Q: What does r²SCAN+SOC give for the (100) surface of Au8ZnAl2 (P-1) (9.0 Å film) (remark: doubtful: it includes the strain energy of another functional's geometry)?
A: The specific surface energy is 0.93 J/m^2.

Q: What does PET-MAD-S 1.6+D3(BJ) (machine-learned potential) give for FrICl2 (R-3m, #166)?
A: The softest optical mode frequency at q = 0 (negative if unstable) is 57.74 cm^-1.

Task: estimate the HSE06 result for the (100) facet of ordered PbS0.4Se0.6 (Immm, #71) (8.5 Å film).
Answer: specific surface energy 0.22 J/m^2

Q: What does rev-vdW-DF2 give for a freestanding sheet of Pb2Bi2S5 (P-3m1, #164) (2 layers)?
A: The calculated Eg is 0.76 eV.

Q: What does r²SCAN+SOC give for Zr2TiMoC4 (C2/m, #12)?
A: The DOS near EF (about ±0.4 eV) is 0.324 states/eV per atom.

Task: estimate the HSE06 result for the point defect Sb_Bi (6-fold site) in β-BiNbO4 (1 in 4).
Answer: length of lattice vector a 5.520 angstrom, lattice parameter b 7.652 angstrom, c-axis lattice parameter 8.077 angstrom, average distance from the dopant site to its 6 nearest neighbors 2.409 angstrom and volumetric strain based on volume per atom 0.725 %

Task: estimate the GGA-PBEsol result for Ba2Al2P2N (I4/mmm, #139).
Answer: DOS near EF (about ±0.4 eV) 0.326 states/eV per atom

Task: estimate the GGA-PBEsol result for Hf2ZrTiO8 (Imm2).
Answer: highest Γ-point phonon frequency of the simulation cell 796.7 cm^-1 and Hf3TiO8–Zr3TiO8 mixing energy (Immm endmembers as reference) 1.366 meV per atom

Task: estimate the AM05 result for V substituting for Nb in fergusonite YNbO4 (C2/c) (1 in 4) (remark: doubtful: it includes the strain energy of another functional's geometry).
Answer: substitution energy 0.96 eV

Experimentally, ZnSe (F-43m) has a band gap of 2.7 eV (bulk).
Q: What does r²SCAN+D4 give for ZnSe (R3m, #160)?
A: The calculated largest Eg near the Fermi energy is 1.951 eV and the calculated HOMO-LUMO gap is 1.951 eV.

Task: estimate the HSE06 result for Mo3Ru5 (P-6m2, #187).
Answer: DOS near EF (about ±0.4 eV) 0.730 states/eV per atom

Task: estimate the GGA-PBEsol result for a neutral Ti-on-In antisite in Ti3InN2 (P63/mmc) (48-atom cell, from the pure elements).
Answer: formation energy E_f 0.36 eV

Task: estimate the GGA-PBEsol result for a neutral In-on-Al antisite (site 1 of 4) in InAl2Sb3 (Pm) (48-atom cell).
Answer: calculated largest Eg near the Fermi energy 0.734 eV and calculated HOMO-LUMO gap 0.734 eV

Q: What does PBEsol+D3(BJ) give for the point defect As_S (site 2 of 3) in Rb2Ag4S3 (C2/m, #12) (1 in 12) (remark: doubtful: it includes the strain energy of another functional's geometry)?
A: The substitution energy is 1.87 eV.

Q: What does HSE06 give for W2Ru4IrPt (Amm2)?
A: The DOS near EF (about ±0.4 eV) is 0.314 states/eV per atom and the WRu2Ir–WRu2Pt mixing energy (Cmcm endmembers as reference) is -8.081 meV per atom.

Task: estimate the BEEF-vdW result for the (010) facet of CsSnF2Br (Cm, #8) (7.1 Å film).
Answer: ionization potential 5.95 eV

Experiment gives VO2 (P21/c) a work function of 4.81 eV.
Q: What does r²SCAN give for the (110) facet of rutile VO2 (P42/mnm, #136) (12.8 Å film)?
A: The work function is 5.74 eV.

Task: estimate the HSE06 result for the (0001) surface of V4Mo (R-3m) (17.4 Å film).
Answer: work function 3.86 eV

Task: estimate the HSE06+D3(BJ) result for the neutral point defect Va_S (6-fold site) in ikunolite (Bi4S3) (28-atom cell).
Answer: DOS near EF (about ±0.4 eV) 0.214 states/eV per atom

Task: estimate the GGA-PBEsol result for RuRh2Pt (P4mm, #99).
Answer: bulk modulus B0 302 GPa

Q: What does SG4 give for the neutral point defect Mg_i in Mg3CuAl3Ge2 (P31m, #157) (27-atom cell, from the pure elements) (remark: doubtful: it includes the strain energy of another functional's geometry)?
A: The formation energy E_f is 2.53 eV.

Measurements on Sb2SeTe2 (alloy, R-3m) find a band gap of 0.24 eV (300 K, infrared transmission).
Task: estimate the rVV10 result for Sb2SeTe2 (P2/m) (remark: doubtful: the gap is so narrow that the bands may be crossed or inverted).
Answer: calculated Eg 0.03 eV

Q: What does r²SCAN give for SrMg6Sn2 (P4/mmm, #123)?
A: The length of lattice vector a is 4.640 angstrom and the c-axis lattice parameter is 10.77 angstrom.

Q: What does PET-MAD-S 1.6 (machine-learned potential) give for ScGe2 (P21/m, #11)?
A: The bulk modulus B0 is 81 GPa.